With PBE+D3(BJ), we obtain for zinc blende gallium antimonide (No. 216) a Hill shear modulus of 30.30 GPa, a Young's modulus (Voigt–Reuss–Hill average) of 75.81 GPa, an elastic stiffness coefficient c11 of 78.90 GPa, an elastic stiffness coefficient c12 of 36.70 GPa, an elastic stiffness coefficient c44 of 38.61 GPa and a ν_VRH of 0.251. When it is measured, the shear modulus is 34.2 GPa (isotropic average of measured elastic constants), the Young's modulus is 88 GPa (zincblende, isotropic polycrystal average), the C11 is 88.39 GPa (298 K, ultrasonic wave velocities), the C12 is 40.4 GPa (single crystal, 298 K, adiabatic), the C44 is 43.16 GPa (298 K, ultrasonic wave velocities) and the Poisson's ratio is 0.3 (sphalerite).

With GGA-PBEsol, we obtain for MgCd₂PAs (No. 156) a Hill shear modulus of 23.89 GPa, a Young's modulus (Voigt–Reuss–Hill average) of 63.69 GPa, an elastic stiffness coefficient c11 of 105.5 GPa, an elastic stiffness coefficient c12 of 56.42 GPa, an elastic stiffness coefficient c13 of 36.33 GPa and an elastic stiffness coefficient c33 of 105.1 GPa.

Calculations on Hf4VN5 (R-3m) with PET-OMat-S (machine-learned potential) yield a Hill shear modulus of 136.6 GPa, a Young's modulus (Voigt–Reuss–Hill average) of 345.6 GPa, an elastic stiffness coefficient c11 of 409.0 GPa, an elastic stiffness coefficient c12 of 149.7 GPa, an elastic stiffness coefficient c13 of 172.5 GPa and an elastic stiffness coefficient c33 of 402.2 GPa.

With EAM (force field), we obtain for FePtPd (No. 44) a Hill shear modulus of 63.82 GPa, a Young's modulus (Voigt–Reuss–Hill average) of 175.6 GPa, a ν_VRH of 0.376, a polycrystalline longitudinal sound velocity of 4.681 km/s, an isotropic aggregate V_S of 2.086 km/s and an elastic Debye temperature θ_D of 294.4 K.

Calculations on Na₆SnWO₈ (No. 3) with PET-MAD-S 1.6 (machine-learned potential) yield a Hill shear modulus of 45.67 GPa and a Young's modulus (Voigt–Reuss–Hill average) of 112.8 GPa.

With GGA-PBEsol, we obtain for gallium phosphide (No. 216) (cell parameters taken from GaAs) a Hill shear modulus of 45.90 GPa, a Young's modulus (Voigt–Reuss–Hill average) of 103.4 GPa, an elastic stiffness coefficient c11 of 93.47 GPa, an elastic stiffness coefficient c12 of 22.48 GPa and an elastic stiffness coefficient c44 of 54.52 GPa. Experiment gives GaP (zincblende, F-43m) a C12 of 62.53 GPa (single crystal, 300 K, n-type, 1-8e16 cm-3). Experiment gives unstrained GaP (F-43m) a shear modulus of 56.5 GPa, a Young's modulus of 140 GPa and a C11 of 140.5 GPa (298 K). Experiment gives unstrained GaP (cubic, F-43m) a C44 of 70.3 GPa.

With PET-OMat-S+D3(BJ) (machine-learned potential), we obtain for gallium fluoride (No. 167) a Hill shear modulus of 42.80 GPa, a Young's modulus (Voigt–Reuss–Hill average) of 96.12 GPa, an elastic stiffness coefficient c11 of 88.30 GPa, an elastic stiffness coefficient c12 of -14.24 GPa, an elastic stiffness coefficient c13 of 38.81 GPa and an elastic stiffness coefficient c33 of 128.3 GPa.

With MACE-MPA-0 (machine-learned potential), we obtain for Li₄MgCdO₄ (No. 12) a Hill shear modulus of 40.58 GPa, a Young's modulus (Voigt–Reuss–Hill average) of 103.3 GPa, a ν_VRH of 0.273, a polycrystalline longitudinal sound velocity of 6.254 km/s, an isotropic aggregate V_S of 3.495 km/s and an elastic Debye temperature θ_D of 514.4 K.

With PET-OMat-S (machine-learned potential), we obtain for lanthanum arsenide (No. 225) (cell parameters taken from LaSb) a Hill shear modulus of 24.58 GPa, a Young's modulus (Voigt–Reuss–Hill average) of 57.44 GPa, an elastic stiffness coefficient c11 of 57.38 GPa, an elastic stiffness coefficient c12 of 14.61 GPa and an elastic stiffness coefficient c44 of 26.97 GPa.

With PET-OMat-S (machine-learned potential), we obtain for Sc₄Te (No. 114) a Hill shear modulus of 30.98 GPa, a Young's modulus (Voigt–Reuss–Hill average) of 78.56 GPa, an elastic stiffness coefficient c11 of 98.99 GPa, an elastic stiffness coefficient c12 of 43.04 GPa, an elastic stiffness coefficient c13 of 32.41 GPa and an elastic stiffness coefficient c33 of 95.19 GPa.

With SevenNet-0 (machine-learned potential), we obtain for HfNb₅N₆ (No. 12) a Hill shear modulus of 113.1 GPa and a Young's modulus (Voigt–Reuss–Hill average) of 301.7 GPa.

Calculations on TaNb3P4 (Cmmm) with PET-OMat-S (machine-learned potential) yield a Hill shear modulus of 75.05 GPa and a Young's modulus (Voigt–Reuss–Hill average) of 197.6 GPa.